Calculated properties

[GFN1-xTB (tight binding)] fluorite RuO2: energy relative to the rutile phase = 352.8 meV/atom
[GGA-PBE] HfZr3O8 (Amm2), +2.25% uniaxial strain along [010]: maximum first-shell bond length around hafnium = 2.093 angstrom, average transverse strain = -0.722 %
[rev-vdW-DF2] Pb3SeO6 (Cmcm) (remark: doubtful): hole effective mass mh* harmonically averaged over directions = 2.906 mₑ
[r²SCAN] KAgO (I4/mmm), +1.5% shear strain between [110] and [001]: strain-induced change in total energy = 0.145 meV/atom, shear stress τ = 0.131 GPa
[LDA] Ba2SnTiO6 (P4/mmm): computed bandgap = 1.57 eV
[GW (G0W0 from PBE)] Mg2PBr (R3m), -3% biaxial strain in the (11-20) plane: computed bandgap = 1.19 eV
[GGA-PBE] CoCrO4 (Cmcm), +0.8% biaxial strain in the (010) plane (remark: doubtful): DOS near EF (about ±0.4 eV) = 0.545 states/eV per atom, spin polarization near EF = -86.52 %
[PBE+SOC] PtSeTe, free-standing 2D crystal, -0.5% biaxial strain in its plane: DOS near EF (about ±0.2 eV) = 0.343 states/eV per atom
[optB88-vdW] Hf2Zr2CN3 (R-3m): computed bandgap = 0.00 eV
[GGA-PBE] GaSc3O6 (R3): ρ = 4.343 g cm⁻³, mean distance to the closest neighbouring atom = 2.029 angstrom, unit-cell edge length a = 5.297 angstrom, c = 14.19 angstrom, average distance from the Sc site to its 6 nearest neighbors = 2.141 angstrom
[GGA-PBEsol] fcc Au: ρ = 18.98 g cm⁻³, mean distance to the closest neighbouring atom = 2.900 angstrom, unit-cell edge length a = 4.101 angstrom, average distance from the Au site to its 12 nearest neighbors = 2.900 angstrom [experiment: density 19.32 g/cm³ (cast), a = 4.078 Å (fcc)]
[GGA-PBE] Hf2Ti2CN3 (Pmm2): computed bandgap = 0.00 eV
[GGA-PBEsol] Mg2ZnO3 (Pmmm), at 3 GPa (remark: without LO-TO splitting): highest phonon wavenumber at q = 0 (without LO–TO splitting) = 617 cm-1
[WC] BaFCl (F-43m), on the lattice of SrFCl: computed bandgap = 6.50 eV
[GGA-PBEsol] Li2Fe2PAs (P4mm), spins alternating (100) planes (remark: doubtful: it includes the strain energy of another functional's geometry): relative energy vs. the run started from ferromagnetic order = 0.30 meV per Fe atom
[HSE06@PBE] α-cristobalite SiO2, +2% biaxial strain in the (100) plane, other dimensions held: computed Eg^dir = 7.346 eV [experiment: unstrained SiO2 (P42/mnm): optical gap 8.75 eV (single crystal, 290 K, optical absorption threshold)]
[GGA-PBEsol] In2AsP (P-4m2): cell volume per atom = 26.6 Å3/atom
[MACE-MPA-0 (machine-learned potential)] TiWC2 (R-3m): cell volume per atom = 10.2 Å3/atom
[LDA] CoPd3GeSi3 (Pm), +1% biaxial strain in the (001) plane: DOS near EF (about ±0.2 eV) = 0.279 states/eV per atom, strain-induced change in total energy = 2.102 meV/atom, ⟨σ∥⟩ (tension positive) = 2.465 GPa
[HSE06@PBE] TaSbO5 (Pm), -1.5% biaxial strain in the (001) plane: computed Eg^dir = 4.182 eV
[GGA-PBE] LaNiSnH2 (P63/mmc), +3% uniaxial strain along [0001], other dimensions held: mean distance to the closest neighbouring atom = 2.004 angstrom, minimum first-shell coordination distance d_min of H = 1.602 angstrom, maximum first-shell bond length around hydrogen = 1.602 angstrom
[GGA-PBE] K3PBr6 (Fm-3m), at 1 GPa: cell volume per atom = 34.7 Å3/atom
[BLYP] HfMo2N3 (P-3m1): computed bandgap = 0.00 eV
[GGA-PBEsol] KLaSn2O6 (P4/mmm): cell volume per atom = 13.9 Å3/atom